First-principles data

## rhombohedral Hg₂SSe in R3m, ordered R3m structure with 12% unlike-atom pairs
SOGGA results
calculated band gap: 0.0 eV

## triclinic Cd₄ZnHgS₆ in P1
HSE06 results
calculated band gap: 1.9 eV

## rhombohedral FePd in R3̄m
PBEsol results
calculated band gap: 0.0 eV

## PtSeO4 in Cmcm, at 5 GPa
TASK results
calculated band gap: 0.7 eV

## hexagonal Sc₅Ge₃ in P6₃/mcm
r²SCAN+rVV10 results
calculated band gap: 0.0 eV

## cubic VFeCoGa in F4̄3m, +1.6% uniaxial strain parallel to [001]
MS1 results
calculated band gap: 0.0 eV

## orthorhombic BaSr₃SeTe₃ in Amm2, +1% (010) biaxial strain
HSE06 results
calculated band gap: 2.5 eV

## orthorhombic TaVIr₁₀ in Imm2, +3.6% (001) biaxial strain
MVS results
calculated band gap: 0.0 eV

## LaZn4Ga2 in Cmmm, at 10 GPa
HSE06 results
calculated band gap: 0.0 eV

## cubic MgZnPt₆ in Fm3̄m, -1.6% (111) biaxial strain
WC results
calculated band gap: 0.0 eV

## tetragonal Hf₂Ni₂Au in P4/mbm, -3% (100) biaxial strain
HSE06 results
calculated band gap: 0.0 eV

## L12 Pt₃Ag, +0.75% uniaxial strain parallel to [111]
HSE06 results
calculated band gap: 0.0 eV

## rhombohedral Pb₃Mg₂Se₅ in R3̄m, +2% (112̄0) biaxial strain, out-of-plane dimension fixed
LDA results
calculated band gap: 0.4 eV

## cubic HfMnIrSn in F4̄3m
optB88-vdW+SOC results
calculated band gap: 0.2 eV

## rhombohedral MoGa in R3̄m
PBEsol+DMFT results
calculated band gap: 0.0 eV

## monoclinic C₇H₄BrNS in P2₁, under 3 GPa
GW (G0W0@PBEsol) results
calculated band gap: 3.9 eV

## trigonal W₃PtS₆Se₂ in P3m1, lattice fixed to that of Zr₃PtS₆Se₂
r²SCAN+rVV10 results
calculated band gap: 0.0 eV

## tetragonal Nb₄AlSn in I422
LDA results
calculated band gap: 0.0 eV

## trigonal PbMn₂F₆ in P3̄1m
DSH results
calculated band gap: 7.2 eV

## tetragonal CaPt₂AlGa in P4/nmm, lattice fixed to that of CaPt₂AlSi
PBEsol results
calculated band gap: 0.0 eV

## monoclinic HfZrTiNi₄As₃P in Pm, +2% (001) biaxial strain
HSE06 results
calculated band gap: 0.0 eV

## ZnGa2SSe3 in P1
PBE0 results
calculated band gap: 3.3 eV

## PuIr2Si2 in P4/nmm
MS-PBEl results
remark: not the ground state
calculated band gap: 0.0 eV

## hexagonal NbMoSeTe₃ in P6̄m2, -2.25% uniaxial strain parallel to [11̄00]
HSEsol results
calculated band gap: 0.0 eV

## CuO in R3m
MS1 results
calculated band gap: 0.0 eV

## trigonal CoNiW₂P₄ in P3̄m1
PBEsol results
calculated band gap: 0.0 eV

## trigonal Rb₂AgCrI₆ in P3̄m1, FM
PBEsol results
calculated band gap: 0.7 eV

## monoclinic BaCaTi₂O₆ in Cm
HSEsol results
calculated band gap: 3.5 eV

## monoclinic CdZn₃SSe₃ in Cm
HSE06 results
calculated band gap: 2.2 eV

## tetragonal ZrGaAl₂ in P4/mmm
vdW-DF2 results
calculated band gap: 0.0 eV

## tetragonal Ni₂AuIn in P4/mmm, -0.75% (100) biaxial strain
LAK results
calculated band gap: 0.0 eV

## monoclinic CuNbO₃ in P2₁/c, -2% (001) biaxial strain
HSE06 results
calculated band gap: 1.8 eV
experiment: unstrained CuNbO3 (C2/m): band gap = 2.0 eV